Simulation summary

| Crystal | Space group | Case | Method | Remark | Result | experimental value |
|---|---|---|---|---|---|---|
| marcasite FeS2 | Pnnm | (100) surface, 4.4 Å film | SevenNet-0 (machine-learned potential) | - | surface energy 1.73 J m-2 | - |
| ZrTaAg | #129 | (100) face, 6.8 Å slab | TASK | - | density of states within about 0.2 eV of the Fermi energy 0.955 states/eV per atom | - |
| La2Si2O7 | C2/m | - | MACE-MPA-0 (machine-learned potential) | - | E_f -3.36 eV atom⁻¹ | - |
| Ca5Ir3O12 | P-62m | - | BLYP | doubtful: the average over energy may be far from the value at the Fermi level itself, and can even change the other way | density of states within about 0.4 eV of the Fermi energy 0.540 states/eV per atom | - |
| In4Ga2P3As3 | #6 | silicon dopant on a gallium site (Si_{Ga}) (next to 1 As and 3 P), site fraction 1/4 | hybrid DFT (HSE06) | - | computed width of the largest electronic gap close to EF 0.470 eV; computed energy gap between occupied and unoccupied states 0.000 eV | - |
| In3B3P5As | #156 | - | hybrid DFT (HSE06) | doubtful: the average over energy may be far from the value at the Fermi level itself, and can even change the other way | density of states within about 0.4 eV of the Fermi energy 0.035 states/eV per atom | - |
| Y4C5 | Pbam | Hf substituting for Y (5-fold site), 1 in 16 | hybrid DFT (HSE06) | doubtful: the cells may differ in a second way, such as a distortion that only some of them made, so their differences needn't come from the stated change | density of states within about 0.4 eV of the Fermi energy 0.219 states/eV per atom | - |
| Al3GaGe2O10 | #8 | - | DFT (r2SCAN) | - | conduction-band effective mass 0.39 m0 | - |
| Ag4Cu5 | - | film with its surfaces parallel to the (001) planes, around 12 Å thick, {531} surface in the parent cubic setting, substitutional Pt on the outermost Ag sites | DFT-PBEsol | - | mean nearest-neighbour distance 2.513 Å; thickness excluding van der Waals radii 10.14 Å; distance from a substituent to the closest unsubstituted atom of the slab 2.437 Å | - |
| ordered Sc0.75Al0.25N | #59 | - | HSE03 | - | computed Eg (direct) 1.141 eV | - |
| Zn2PN3 | #36 | nickel dopant on a phosphorus site (Ni_{P}), 25% Ni doping | DFT-PBEsol | - | computed width of the largest electronic gap close to EF 1.656 eV; computed energy gap between occupied and unoccupied states 0.000 eV | undoped Zn2PN3 (Cmc21): band gap = 3.8 eV (powder, 295 K, diffuse reflectance) |
| Pd3AgSe6 | #146 | - | DFT (LDA) | doubtful | density of states within about 0.4 eV of the Fermi energy 0.474 states/eV per atom | - |
| Ba2CaNbO6 | #12 | - | DFT (LDA) | doubtful: it includes the strain energy of another functional's geometry | E_f -3.23 eV atom⁻¹ | - |
| NaAl23N24 | #146 | - | DFT-PBEsol | - | largest single-site spin moment (m_max) 0.332 μB | - |
| Mo2CoRh3Cu2 | C222 | - | r2SCAN-L | - | density of states within about 0.4 eV of the Fermi energy 0.678 states/eV per atom | - |
| MnCrAlO4 spinel | #74 | neutral chromium-on-aluminum antisite defect (Cr_{Al}), 28-atom host supercell, chemical potentials taken from the elemental phases | DFT-PBEsol | - | energy of formation 2.70 eV | - |